formula & space group & theory & result & experimental value \\
\hline
LiCuSb & F-43m & r²SCAN & least plasma energy over polarisations 6.67 eV; share of sunlight that a flat surface absorbs 27 %; plasmonic quality −ε1/ε2 at 555 nm 2.74; reflectance at 555 nm 74 %; transmittance of daylight through a film 10 nm thick 83 %; contrast of the reflectance between polarisations at 555 nm 0 points & - \\
Mg5Sb2Te2 & R-3m & optB86b-vdW & energy of formation -0.58 eV per atom & - \\
zinc-blende GaAs & F-43m & r²SCAN & volume 22.7 Å³ per atom & volume = 22.59 Å³/atom (diffraction) \\
zirconium digermanide & Cmcm & r2SCAN+rVV10 & volume 18.1 Å³ per atom & volume = 17.78 Å³/atom (diffraction) \\
Tl2Ti4O9 & C2/m & HSE06 & computed least direct gap 4.20 eV; computed band gap with spin-orbit coupling 3.89 eV & - \\
lithium trifluoroberyllate & R-3 & r²SCAN & electronic permittivity 1.57 & - \\
Ir2Al3 & P-3m1 & r²SCAN & volume 15.5 Å³ per atom & - \\
MgNi2Sb & Fm-3m & r²SCAN & plasma energy in r2SCAN 5.72 eV; resistivity at 300 K of a square wire 8 nm wide in r2SCAN 36.4 μΩ cm; phonon-limited resistivity at 77 K by Ziman's formula in r2SCAN 4.08 μΩ cm; rise of the phonon-limited resistivity with temperature at 300 K in r2SCAN 0.34 % per K; Drude lifetime of the electrons at 300 K in r2SCAN 7.7 fs; ratio of the highest to the lowest resistivity by direction in r2SCAN 1 & - \\